Calculated properties

DFT-PBEsol gives CrOsO6 (space group #127) (+1% biaxial strain in the (001) plane) a volume of 12 A^3/atom.
DFT (LDA) predicts that B20 iron monosilicide (at 8 GPa) has a lowest optical-branch frequency at the BZ center (negative for an imaginary mode) of 223.6 1/cm.
DFT-PBEsol gives Ta2MoReS8 (space group #8) a calculated energy gap of 0.0 eV.
DFT (LDA) gives CdZn4Se5 (space group #119) (+2.4% biaxial strain in the (001) plane) a volume of 23 A^3/atom.
PBE+D3(BJ) predicts that SiZrGe2O8 (space group #25) has a heat of formation of -2.1 eV atom⁻¹.
DFT-PBEsol gives A15 Nb3Si (at 4 GPa) a volume of 16 A^3/atom. When Nb3Si (Pm-3m) at ambient pressure is measured, the volume is 18.79 Å³/atom (diffraction).
MACE-MPA-0 (machine-learned potential) gives CoPtGeSi (space group #31) a bulk modulus of 163 GPa.
DFT (LDA) gives Pb2TiSnO6 (space group #123) (on the lattice of Ba2TiSnO6) a mean NN distance of 2.153 Å and a Pb-site bond length averaged over the 12 nearest neighbours of 2.847 Å.
DFT-r2SCAN gives a freestanding sheet of GeBi2S2Te2 (remark: doubtful) an E_vac − E_VBM of 5.8 eV.
MACE-MPA-0 (machine-learned potential) gives Ru3Co5 (space group #25) (+1.5% biaxial strain in the (010) plane) an E_strained − E_unstrained of 7.334 meV/atom and an average in-plane stress (σxx + σyy)/2 (tensile > 0) of 6.253 GPa.
DFT (LDA) gives PbSnBr2I2 (space group #160) a direction-averaged hole mass mh (harmonic mean) of 0.545 m_0.
DFT-PBE gives SbNbSe4 (space group #65) (on the lattice of SbNbS4) a density of states within about 0.2 eV of the Fermi energy of 0.474 states/eV per atom.
DFT (LDA) predicts that TaNbS5 (space group I4mm) has a density of states within about 0.2 eV of the Fermi energy of 0.444 states/eV per atom.
MACE-MPA-0 (machine-learned potential) gives hexagonal Mg2Ni (space group P6222) a volume of 17 A^3/atom. Experiment gives Mg2Ni (P6222) a volume of 17.25 Å³/atom (diffraction).
DFT-PBEsol predicts that lead zirconate (space group #38) has a unit cell dimension a of 4.118 Å, a unit cell dimension b of 5.864 Å, a cell parameter along the c axis of 5.995 Å, a ρ of 7.947 g cm⁻³, a mean NN distance of 2.097 Å and a minimum first-shell coordination distance d_min of O of 2.016 Å. In the lab, it shows a = 4.134, b = 5.89, c = 5.897 Å (diffraction, on the paper's own axes). In the lab, PbZrO3 (Pbam) shows a density of 8.3 g/cm³.
LDA (VWN) predicts that ReGe2 (space group #12) has a calculated energy gap of 0.0 eV.